Compound & Space group & Case & Theory & Remark & Result & measured \\
\hline
tetragonal LuTaO$_4$ (lutetium tantalate) & I4$_1$/amd, no. 141 & - & DFT (r2SCAN) & - & shear modulus 33 GPa; tensile modulus 92 GPa & - \\
orthorhombic Na$_2$SiN$_2$ & Ibam, no. 72 & - & HSEsol & - & formation energy -0.72 eV per atom & - \\
monoclinic MnSr$_2$OF$_5$ & C2/m, no. 12 & - & r2SCAN+U & - & formation energy -3.50 eV per atom & - \\
monoclinic GaBS$_3$ & Cc, no. 9 & - & DFT (r2SCAN) & - & net magnetization 0.00 μ_B/atom & - \\
monoclinic Fe$_3$Ba$_4$O$_9$ & Cm, no. 8 & - & DFT (r2SCAN) & - & net magnetization 0.25 μ_B/atom & - \\
cubic Be$_2$NaB & Fm-3m, no. 225 & - & DFT (r2SCAN) & - & density 2.23 g/cm³; energy relative to the most stable decomposition products 876 meV/atom; E$_{coh}$ per atom 2.88 eV per atom; DOS(E$_F$) 0.06 per eV per atom & - \\
cubic CeRb$_2$F$_6$ & Fm-3m, no. 225 & - & r2SCAN+U & - & formation energy -3.50 eV per atom & - \\
hexagonal Ni$_{16}$Zr$_3$Y$_5$As$_{12}$ & P-62m, no. 189 & - & DFT (r2SCAN) & - & cell volume per atom 15.1 Å³/atom & - \\
rhombohedral FeMn$_2$SbO$_6$ & R3, no. 146 & - & DFT-PBE & - & cell volume per atom 11.4 Å³/atom & - \\
monoclinic CrNaP$_2$Se$_6$ & C2, no. 5 & - & r2SCAN+rVV10 & - & cell volume per atom 23.9 Å³/atom & - \\
tetragonal Li$_7$SiF$_3$ & P4/mmm, no. 123 & - & DFT (r2SCAN) & - & net magnetization 0.00 μ_B/atom & - \\
tavorite lithium nickel fluorosulfate & - & - & DFT (r2SCAN) & - & formation energy -1.85 eV per atom & - \\
hexagonal CuNa$_2$P & P6$_3$/mmc, no. 194 & - & r2SCAN+rVV10 & - & cell volume per atom 17.8 Å³/atom & CuNa2P (Cmcm): volume 20.05 Å³/atom (diffraction) \\
AgFeOBr2 & C2/c & - & r2SCAN+U+rVV10 & - & net magnetization 0.00 μ_B/atom & - \\
orthorhombic AcO$_4$N & Pmmn, no. 59 & - & r2SCANh & - & formation energy -1.80 eV per atom & - \\
tetragonal BiMnK & P4/nmm, no. 129 & - & r2SCAN+rVV10 & - & maximum local moment m$_{max}$ 4.34 μB; magnetisation μ$_{0M}$ 0.00 T; energy advantage of parallel spin alignment over the best alternative arrangement -247 meV per magnetic atom & ordered moment 4.5 μB (for Mn, give or take 0.1, at 8.5 K, by neutron diffraction, on a powder) \\
orthorhombic VUO$_5$ & Pma2, no. 28 & - & r2SCAN+rVV10 & - & net magnetization 0.00 μ_B/atom & - \\
trigonal CrMn$_3$RbO$_8$ & P-3m1, no. 164 & - & r2SCAN+rVV10 & - & shear modulus 31.1 GPa; tensile modulus 79.4 GPa & - \\
monoclinic TiCs$_2$Se$_3$ & C2/m, no. 12 & - & DFT-PBE & - & density 3.73 g/cm³; E$_{coh}$ per atom 3.73 eV per atom & - \\
trigonal Ir$_2$BaAs$_2$ & P3$_2$21, no. 154 & - & r2SCAN+rVV10 & - & density 10.40 g/cm³; energy relative to the most stable decomposition products 32 meV/atom; E$_{coh}$ per atom 5.42 eV per atom & - \\
Be3(BO3)F3 & Cmc21 & - & DFT (r2SCAN) & - & net magnetization 0.00 μ_B/atom & - \\
KAg2SbS4 & I-42m & - & hybrid DFT (HSE06) & - & computed energy gap 1.27 eV & - \\
cubic NiGdSb & - & - & DFT (r2SCAN) & - & shear modulus 57 GPa; tensile modulus 143 GPa & - \\
Cs5K4As3 & P-3m1 & - & r2SCAN+rVV10 & - & B$_0$ 17 GPa & - \\
trigonal Ni$_8$Te$_3$ & P-3m1, no. 164 & - & r2SCAN+rVV10 & the magnetic order is undecided & maximum local moment m$_{max}$ 0.07 μB; magnetisation μ$_{0M}$ 0.03 T; magnitude of the spin polarisation of the Fermi-level density of states 5 %; energy advantage of parallel spin alignment over the best alternative arrangement 0.2 meV per magnetic atom & - \\
monoclinic Y$_2$Cl$_3$ (yttrium sesquichloride) & C2/m, no. 12 & - & r2SCAN+rVV10 & - & formation energy -2.24 eV per atom & - \\
Fr3SnBr5 & P4/mmm & - & r2SCAN+rVV10 & - & density 4.74 g/cm³; energy relative to the most stable decomposition products 42 meV/atom & - \\
hexagonal CuGe & P6$_3$/mmc, no. 194 & - & r2SCAN+rVV10 & - & cell volume per atom 15.1 Å³/atom & - \\
Yb2GeS4 & P21/m & - & hybrid DFT (HSE06) & - & computed energy gap 1.82 eV & - \\
tetragonal RuAlSr$_2$O$_6$ & I4/mmm, no. 139 & - & DFT (r2SCAN) & - & computed smallest valence-to-conduction band separation at the same k-point 1.01 eV & - \\
trigonal MnF$_2$ (manganese difluoride) & P-3m1, no. 164 & start: HSE06 & spin-polarised G₀W₀@HSE06 & - & onset of empty d states above E$_C$ in HSE06-based G0W0 2.77 eV & - \\
stage-1 rubidium graphite & - & - & r2SCAN+rVV10 & - & formation energy -0.06 eV per atom & formation enthalpy -11.6 kcal/mol (298 K) \\